Calculated properties

Q: What does MS0 give for the (010) surface of MgZn2Se2Te (Cm) (4.2 Å film) (remark: doubtful: it includes the strain energy of another functional's geometry)?
A: The specific surface energy is 0.31 J m-2.

Q: What does PBEsol+SOC give for a P-for-O substitution (P(O)) (4-fold site) in post-perovskite MgGeO3 (1-in-18 replacement)?
A: The net spin magnetization integrated over the cell is 1 Bohr magnetons, the largest atomic spin magnetic moment is 0.360 Bohr magnetons and the maximum on-site orbital magnetic moment (absolute value) is 0.002 Bohr magnetons.

Q: What does HSE06 give for SrCuAs (I4_1md)?
A: The computed largest Eg near the Fermi energy is 0.624 eV and the computed energy separation between the highest filled and lowest empty states is 0.624 eV.

Q: What does HSE06 give for a C-for-B substitution (C(B)) in Ba2AgB2O6 (C2/m) (1-in-6 replacement)?
A: The average DOS within approximately ±0.4 eV of the Fermi level is 0.006 states/eV per atom.

Q: What does r2SCAN give for a Si-for-P substitution (Si(P)) in Li2SrAg2P2 (R-3m) (1-in-8 replacement)?
A: The average DOS within approximately ±0.4 eV of the Fermi level is 0.124 states/eV per atom.

Q: What does r2SCAN+SOC give for a Re-for-Hf substitution (Re(Hf)) in Hf2Ge (I4/mcm) (1-in-16 replacement)?
A: The average DOS within approximately ±0.4 eV of the Fermi level is 0.412 states/eV per atom.

Task: estimate the r2SCAN result for a neutral vacant Rh site (Va(Rh)) (site 2 of 2) in beta-RhBi2 (24-atom host supercell, Bi-rich regime).
Answer: formation energy 0.60 eV

Q: What does r2SCAN+SOC give for the CaPtAs (11-20) surface (P-6m2) (film thickness 6.3 Å)?
A: The average DOS within approximately ±0.2 eV of the Fermi level is 0.330 states/eV per atom.

Q: What does PBEsol give for a Fe-for-Cr substitution (Fe(Cr)) in A15 Cr3Rh (1-in-24 replacement) (remark: doubtful)?
A: The cell parameter a is 4.573 Å, the avg. dopant–NN distance (14 neighbors) is 2.646 Å and the relative change in mean atomic volume is -0.018 %.

Q: What does PBEsol give for a neutral vacant Sn site (Va(Sn)) in U2Ir2Sn (P4/mbm) (periodic cell with 30 atoms) (remark: doubtful)?
A: The net spin magnetization integrated over the cell is 9.131 Bohr magnetons.

Task: estimate the rVV10 result for a sheet of GeS (P63mc) (3 layers).
Answer: energy of cleavage 0.69 J m-2

Task: estimate the PBEsol result for a slab model of the (10-10) surface of TiTaAl (roughly 8 angstroms thick).
Answer: cell parameter a 4.560 Å, cell length b 5.417 Å, mean nearest-neighbor separation 2.615 Å and thickness excluding van der Waals radii 6.599 Å

Q: What does PBEsol give for a neutral vacant Mg site (Va(Mg)) in ordered Mg0.5Hg0.5Te (P-4m2) (32-atom cell, μi = μi(pure element)) (remark: doubtful)?
A: The formation energy is 3.08 eV.

Task: estimate the MACE-MPA-0 (machine-learned potential) result for Ti6Zn5CoN2 (Cm) (close pair).
Answer: defect pairing energy (negative when pairing is favourable) -0.348 eV

Task: estimate the r2SCAN+SOC result for the (101) surface of TaNb2Si2 (P4/mbm) (12.3 Å film).
Answer: average DOS within approximately ±0.2 eV of the Fermi level 0.539 states/eV per atom

Q: What does HSE06 give for Sc2PN (P4/mmm)?
A: The computed band gap is 0.00 eV.

Q: What does rev-vdW-DF2 give for Po3Bi2 (R-3m)?
A: The cell volume per atom is 36.9 Å3/atom.

Task: estimate the r2SCAN+rVV10 result for MnS2O6F2 (P-3).
Answer: largest atomic spin magnetic moment 4.437 Bohr magnetons

Q: What does HSE06 give for a neutral vacant Rh site (Va(Rh)) (site 4 of 4) in Ta2MoRh9 (P4/mmm) (periodic cell with 48 atoms)?
A: The average DOS within approximately ±0.4 eV of the Fermi level is 0.425 states/eV per atom.

Q: What does r2SCAN+SOC give for Au8CdCu5Zn2 (Cm) (closely spaced impurity pair)?
A: The average DOS within approximately ±0.4 eV of the Fermi level is 0.296 states/eV per atom.

Q: What does r2SCAN+rVV10 give for Mn2CoGe (F-43m)?
A: The average DOS within approximately ±0.4 eV of the Fermi level is 0.632 states/eV per atom, the spin polarization near EF is -41.08 % and the largest atomic spin magnetic moment is 3.805 Bohr magnetons.

Task: estimate the PBEsol result for a slab model of the (110) surface of Ca5Zn4Ge (thickness ≈ 10 Å, indices referred to the ordered cell, Mg substituted for the outermost Ca).
Answer: mean nearest-neighbor separation 2.854 Å, thickness excluding van der Waals radii 7.419 Å and shortest interatomic distance between a substituted site and the remainder of the film 2.743 Å

Task: estimate the SevenNet-0 (machine-learned potential) result for MgCuSTe (Cc) (remark: doubtful: it relaxed to a cell whose proportions differ from the given one's by over 8%).
Answer: cell volume per atom 24.4 Å3/atom

Measurements on bulk Ca2FeOsO6 (P21/c) find a band gap of 1.2 eV.
Task: estimate the r2SCAN+rVV10 result for the double perovskite Ca2FeOsO6 (010) surface (film thickness 11.0 Å) (remark: doubtful: the run may have ended in a false, metastable or unconverged electronic or spin state).
Answer: computed band gap 0.27 eV

Task: estimate the HSE06 result for a Na-for-Ca substitution (Na(Ca)) (site 1 of 2) in Ca3MnN4 (Pmn2_1) (1-in-12 replacement).
Answer: average DOS within approximately ±0.4 eV of the Fermi level 0.003 states/eV per atom, net spin magnetization integrated over the cell 3 Bohr magnetons and largest atomic spin magnetic moment 0.988 Bohr magnetons

Q: What does PBEsol give for a neutral vacant Ba site (Va(Ba)) (site 2 of 2) in Ba3YHf2O9 (P-3m1) (30-atom cell, μi = μi(pure element))?
A: The formation energy is 9.08 eV.

Q: What does mBEEF give for the (11-20) surface of Ga2Al2NP3 (R3m) (3.7 Å film)?
A: The valence band maximum below the vacuum level is 6.24 eV.

Q: What does r2SCAN give for a (101) film of Pt3Ga (about 9 Å thick)?
A: The electron work function is 5.16 eV.

Q: What does HISS give for RuCo5Cu2 (P-6m2)?
A: The average DOS within approximately ±0.4 eV of the Fermi level is 0.382 states/eV per atom, the spin polarization near EF is -41.68 % and the largest atomic spin magnetic moment is 2.030 Bohr magnetons.

Task: estimate the SG4 result for a W-for-Ir substitution (W(Ir)) in VIr3 (Pm-3m) (1-in-24 replacement) (remark: doubtful: it includes the strain energy of another functional's geometry).
Answer: energy of substitution 0.67 eV

Q: What does PBEsol+DMFT give for a Fe-for-Cd substitution (Fe(Cd)) in chalcopyrite CdGeAs2 (1-in-8 replacement)?
A: The maximum dynamically screened moment of a d shell in the paramagnetic state is 3.810 Bohr magnetons and the largest unscreened (instantaneous) d-shell local moment is 3.865 Bohr magnetons.

Task: estimate the PBEsol result for K4InCl5 (I4/m).
Answer: cell volume per atom 30.6 Å3/atom